Computed values

Within SevenNet-l3i5 (machine-learned potential), Y2ScAlN4 in I4/mmm is found to have a volume of 12.8 Å³/atom. tetragonal RhCo2Pt3 in P4/mmm (+1% uniaxial strain along [100]) was studied in optB86b-vdW, where its net magnetic moment equals 0.79 μB/atom. half-Heusler TiNiSn was studied in PBE, where its bulk modulus equals 125 GPa. In the lab, it shows a bulk modulus of 124.9 GPa. Within SCAN, tetragonal PtZnO2 in P4/nmm is found to have a hole mass (harmonic mean over directions) of 1.592 m_e. Within mBJ, anhydrite (CaSO4) in Cmcm (-1.6% uniaxial strain along [100]) is found to have a mean electron effective mass of 2.48 m_e. SnSi3C4 in Amm2 (+3% uniaxial strain along [001]) was studied in PBE, where its energy relative to the unstrained cell equals 8.456 meV/atom and its uniaxial stress, positive in tension equals 7.894 GPa. rhombohedral Cs2LiLuCl6 in R-3m (+1.2% uniaxial strain along [11-20]) was studied in LDA, where its volume equals 26.1 Å³/atom. Within PBEsol, tetragonal CsKPb2I6 in P4/mmm is found to have a formation energy of -1.10 eV/atom. Within PBEsol, hexagonal Hf6AlSiC4 in P-6m2 is found to have a density of 11.06 g/cm³, a mean distance to the nearest neighbour of 2.358 Å, a lattice constant a of 3.272 Å, a lattice constant c of 19.02 Å and a mean distance from the Hf site to its first shell of neighbours of 2.282 Å. Within SevenNet-0 (machine-learned potential), LuPb2AsO6 in P4/mmm is found to have a formation energy of -1.65 eV/atom. Within r2SCAN, orthorhombic ordered CdS0.5Se0.5 in I212121 (+2% biaxial strain in the (001) plane, other dimensions held) is found to have a mean distance to the nearest neighbour of 2.611 Å, a shortest distance from S to its first shell of neighbours of 2.586 Å and a longest distance from S to its first shell of neighbours of 2.596 Å. Within SevenNet-0 (machine-learned potential), hexagonal TiNiSi in P-62m (remark: without LO-TO splitting) is found to have a highest zone-center phonon frequency of 392 cm-1. Within LDA, cubic HgSO4 in F-43m (remark: doubtful: it includes the strain energy of another functional's geometry) is found to have a formation energy of -1.11 eV/atom. When HgSO4 (Pmn21) is measured, the formation enthalpy is -707.5 kJ/mol (298 K). hexagonal NaMgP in P63mc (+2.25% biaxial strain in the (0001) plane) was studied in PBE, where its calculated band gap equals 0.98 eV. Within PBEsol, orthorhombic K2TaBiO6 in Amm2 is found to have a volume of 13.7 Å³/atom. Within PET-OMAD-S (machine-learned potential), InBN2 in P-4m2 is found to have a lowest optical phonon at the zone centre (negative if imaginary) of 252.2 cm⁻¹. Within EDIP (force field), BC8 Si is found to have a volume of 18.7 Å³/atom. Measurements on it find a volume of 18.26 Å³/atom (diffraction). Within PBE, trigonal In8N5P3 in P3m1 (+1.5% biaxial strain in the (0001) plane) is found to have an energy relative to the unstrained cell of 3.682 meV/atom and a mean in-plane stress, positive in tension of 2.140 GPa. trigonal InGa3Al2N6 in P3m1 was studied in MACE-MPA-0 (machine-learned potential), where its bulk modulus equals 162 GPa. rock-salt ScN in Fm-3m (-3.6% uniaxial strain along [110]) was studied in PBEsol, where its density equals 4.498 g/cm³, its mean distance to the nearest neighbour equals 2.201 Å, its shortest distance from Sc to its first shell of neighbours equals 2.201 Å, its longest distance from Sc to its first shell of neighbours equals 2.248 Å and its mean transverse strain equals 0.703 %. In experiments on unstrained ScN (B1, Fm-3m), the density is 4.21 g/cm³. Within r2SCAN, tetragonal Cu3Pd5 in I4/mmm (on the lattice of Cu3Ni5) is found to have a density of states within about 0.2 eV of the Fermi level of 0.559 states/eV per atom. B2 LuIr (+1% biaxial strain in the (001) plane, other dimensions held) was studied in r2SCAN (remark: doubtful), where its density of states within about 0.2 eV of the Fermi level equals 0.192 states/eV per atom and its mean Fermi velocity equals 2.352 10⁵ m/s. Within PBE, tetragonal HfTiZr2O8 in I-42m (+1.5% uniaxial strain along [001]) is found to have a mean electron effective mass of 2.99 m_e. Within PBEsol, cubic LiMg2Pt in Fm-3m is found to have a bulk modulus of 76 GPa.